Computed values

[PET-MAD-S 1.6 (machine-learned potential)] ordered Na2S0.5Se0.5 (#123) (remark: without LO-TO splitting): highest zone-center phonon frequency = 240 cm⁻¹
[PBE+D3] ordered AlP0.5Sb0.5 (#115), +1.2% uniaxial strain along [100] (remark: without LO-TO splitting): highest zone-center phonon frequency = 380 cm⁻¹
[PET-OMAD-S (machine-learned potential)] α-NaS, at 1 GPa (remark: without LO-TO splitting): highest zone-center phonon frequency = 468 cm⁻¹ [lab value: NaS (P63/mmc) at ambient pressure: highest zone-centre phonon 450 cm⁻¹ (powder, Raman)]
[CHGNet 0.3.0 (machine-learned potential)] CdGaInO4 (#160) (remark: without LO-TO splitting): highest zone-center phonon frequency = 535 cm⁻¹
[DFT (PBE)] cubic CaO3Ti (#221) (remark: without LO-TO splitting): highest zone-center phonon frequency = 559 cm⁻¹
[DFT (PBEsol)] wurtzite MgTe (P63mc) (remark: without LO-TO splitting): highest zone-center phonon frequency = 262 cm⁻¹
[DFT-LDA] BeCd2HgSe4 (#25) (remark: doubtful; without LO-TO splitting): highest zone-center phonon frequency = 492 cm⁻¹
[PET-OMAD-S (machine-learned potential)] Al2CuNi (#123), +3% biaxial strain in the (001) plane (remark: without LO-TO splitting): highest zone-center phonon frequency = 378 cm⁻¹
[DFT (PBE)] rutile-type O2Zr (#136) (remark: without LO-TO splitting): highest zone-center phonon frequency = 749 cm⁻¹ [lab value: O2Zr (monoclinic, P21/c): highest zone-centre phonon 757 cm⁻¹ (highest Raman-active mode, Raman spectroscopy)]
[PET-OMAD-S (machine-learned potential)] AlAsPTl (#156) (remark: without LO-TO splitting): highest zone-center phonon frequency = 370 cm⁻¹
[DFT (PBE)] rock-salt HfC (Fm-3m), -1% uniaxial strain along [001] (remark: without LO-TO splitting): highest zone-center phonon frequency = 459 cm⁻¹
[SevenNet-0 (machine-learned potential)] wurtzite TeZn (remark: without LO-TO splitting): highest zone-center phonon frequency = 156 cm⁻¹ [lab value: TeZn (F-43m): highest zone-centre phonon 176.8 cm⁻¹ (inelastic neutron scattering at room temperature)]
[DFT (PBE)] MoP (P-6m2), -1% biaxial strain in the (10-10) plane (remark: without LO-TO splitting): highest zone-center phonon frequency = 408 cm⁻¹ [lab value: unstrained MoP (P-6m2): highest zone-centre phonon 409 cm⁻¹ (single crystal, Raman at room temperature)]
[SevenNet-0 (machine-learned potential)] Mg3SSe2 (#119) (remark: without LO-TO splitting): highest zone-center phonon frequency = 318 cm⁻¹
[DFT (PBE)] LiNiSn2 (#164) (remark: without LO-TO splitting): highest zone-center phonon frequency = 340 cm⁻¹
[DFT (PBE)] Au3RbSe2 (#164), +1.5% uniaxial strain along [0001], other dimensions held (remark: without LO-TO splitting): highest zone-center phonon frequency = 233 cm⁻¹